DFT results

When Ag(C6H6N4)(PF6) (P-1, #2) is calculated with r2SCAN+rVV10, the dE_g/dP is -93.6 meV/GPa, the theoretical volumetric deformation potential of the energy gap is 1.77 eV, the theoretical dE_g^dir/d ln V is 1.70 eV and the K is 18.9 GPa.
When C12H10CdN2O8 (P2/c) is calculated with r2SCAN+rVV10, the dE_g/dP is -102 meV/GPa, the theoretical volumetric deformation potential of the energy gap is 2.37 eV, the theoretical dE_g^dir/d ln V is 2.50 eV and the K is 23.2 GPa.
When BiNiV2O8 (P-3m1) is calculated with r2SCAN+U, the dE_g/dP is 5.6 meV/GPa, the theoretical volumetric deformation potential of the energy gap is -0.56 eV, the theoretical dE_g^dir/d ln V is -3.74 eV, the volume dependence of the magnetic moment, ∂ln m/∂ln V is 0.09 and the K is 100 GPa.
We ran r²SCAN on Ta2S3 (P6_322, #182) and found that its dE_g/dP is -3.4 meV/GPa, its theoretical volumetric deformation potential of the energy gap is 0.40 eV, its theoretical dE_g^dir/d ln V is 3.20 eV, its volume dependence of the magnetic moment, ∂ln m/∂ln V is 0.75 and its K is 116 GPa.
We ran r2SCAN+rVV10 on CaRbAs (P4/nmm, #129) and found that its dE_g/dP is 152 meV/GPa, its theoretical volumetric deformation potential of the energy gap is -3.70 eV, its theoretical dE_g^dir/d ln V is -3.12 eV and its K is 24.4 GPa.
When Cu3Sn(PO4)4 (Pm) is calculated with r²SCAN, the dE_g/dP is 20.3 meV/GPa, the theoretical volumetric deformation potential of the energy gap is -0.78 eV and the K is 38.3 GPa.
In experiments on PtN2 (Pa-3), the bulk modulus is 372 GPa (X-ray equation of state). When PtN2 (Pa-3) is calculated with r²SCAN, the dE_g/dP is 25.2 meV/GPa, the theoretical volumetric deformation potential of the energy gap is -8.09 eV, the theoretical dE_g^dir/d ln V is -7.65 eV and the K is 321 GPa.
When MgZrB2O6 (R-3, #148) is calculated with r²SCAN, the dE_g/dP is 14.9 meV/GPa, the theoretical volumetric deformation potential of the energy gap is -2.16 eV, the theoretical dE_g^dir/d ln V is -2.80 eV and the K is 145 GPa.
When In7Te10 (R32, #155) is calculated with r2SCAN+rVV10, the dE_g/dP is 15.5 meV/GPa, the theoretical volumetric deformation potential of the energy gap is -0.31 eV, the theoretical dE_g^dir/d ln V is -0.35 eV and the K is 20.0 GPa.
When Sb2SeS2 (R-3m, #166) is calculated with r2SCAN+rVV10, the dE_g/dP is -139 meV/GPa, the theoretical volumetric deformation potential of the energy gap is 4.39 eV, the theoretical dE_g^dir/d ln V is 4.39 eV and the K is 31.6 GPa.
We ran r²SCAN on X2-Er2SiO5 (remark: 4f levels left out) and found that its dE_g/dP is 57.1 meV/GPa, its theoretical volumetric deformation potential of the energy gap is -5.60 eV, its theoretical dE_g^dir/d ln V is -5.76 eV and its K is 98.1 GPa.
We ran r²SCAN on ZnNiC4N4 (P4_2/mcm, #132) and found that its dE_g/dP is 36.5 meV/GPa, its theoretical volumetric deformation potential of the energy gap is -1.42 eV and its K is 39.1 GPa.
When ordered CaW0.5Mo0.5O3 (C2/m, #12) is calculated with r2SCAN+U, the dE_g/dP is -8.2 meV/GPa, the theoretical volumetric deformation potential of the energy gap is 1.42 eV, the theoretical dE_g^dir/d ln V is 1.00 eV, the volume dependence of the magnetic moment, ∂ln m/∂ln V is 0.37 and the K is 174 GPa.
We ran r2SCAN+rVV10 on anti-Ruddlesden-Popper Ca4Sb2O (I4/mmm) and found that its dE_g/dP is -33.2 meV/GPa, its theoretical volumetric deformation potential of the energy gap is 1.83 eV, its theoretical dE_g^dir/d ln V is 1.40 eV and its K is 55.2 GPa.
When MgMnIn4S8 (R3m) is calculated with r²SCAN, the dE_g/dP is 38.2 meV/GPa, the theoretical volumetric deformation potential of the energy gap is -2.78 eV, the theoretical dE_g^dir/d ln V is -2.78 eV, the volume dependence of the magnetic moment, ∂ln m/∂ln V is 0.06 and the K is 73.0 GPa.
In experiments on ZnS (P63mc), the bulk modulus is 76 GPa (single crystal). In experiments on ZnS (zinc-blende, F-43m), the pressure slope of the gap is 63.5 meV/GPa (298 K, direct gap, linear coefficient of quadratic fit, optical absorption). When hexagonal ZnS is calculated with r²SCAN, the dE_g/dP is 59.4 meV/GPa, the theoretical volumetric deformation potential of the energy gap is -4.65 eV, the theoretical dE_g^dir/d ln V is -4.65 eV and the K is 78.2 GPa.